First-principles data

LDA run on silicon diselenide [P6₃/mmc, hexagonal] (remark: doubtful) finished: DOS near EF (about ±0.2 eV) = 0.393 states/eV per atom
PET-MAD-S 1.6 (machine-learned potential) run on Li₄H₄SeSO₁₀ [P1, triclinic], uniaxial [100] strain of +1% finished: V/N = 10.7 Å3/atom
PET-OMat-S (machine-learned potential) run on Heusler Co2MnSi [Fm-3m] finished: V/N = 11.2 Å3/atom; vs experiment: volume 11.09 Å³/atom (diffraction)
MACE-MPA-0 (machine-learned potential) run on Al₄YInN₆ [Cm, monoclinic] finished: bulk modulus B = 152 GPa